GaMnFe₂ (Fm3̄m, no. 225) / OFR2 / Fe spin moment 0.26 Bohr magnetons / Mn spin moment 2.19 Bohr magnetons
orthorhombic AlYO₃ / PBEsol (remark: of the electrons alone, at long wavelengths) / refractive index (RI) 2.04 / optical anisotropy Δn 0.0367; vs observed: refractive index = 1.95 (single crystal, at 370 nm, Ce-activated), size of the birefringence = 0.017 (single crystal, at 589 nm)
zinc blende CdS (F4̄3m, no. 216) / MS2 / incompressibility 60 GPa; vs observed: CdS (greenockite, P63mc): bulk modulus = 62.7 GPa (single crystal, 298 K, adiabatic)
MgSrF₄ (P2₁, no. 4) / r2SCAN+D3 / a 7.425 Å / unit cell dimension b 16.843 Å / cell parameter along the c axis 7.775 Å / β 105.03 degrees
Al₂BeO₄ (Pnma, no. 62) / PBEsol / C33 498 GPa / C44 139 GPa / C66 139 GPa
RhSb3 (Im-3) / r2SCANh / calculated smallest direct gap 0.28 eV
Ti₆Na₂O₁₃ (C2/m, no. 12) / r2SCAN+rVV10 / atomic volume 12.1 Å³ per atom; vs observed: volume = 12.20 Å³/atom (diffraction)
β-K₂SO₄ / vdW-DF3-opt2 / C33 63.8 GPa / C44 14.0 GPa / C66 21.7 GPa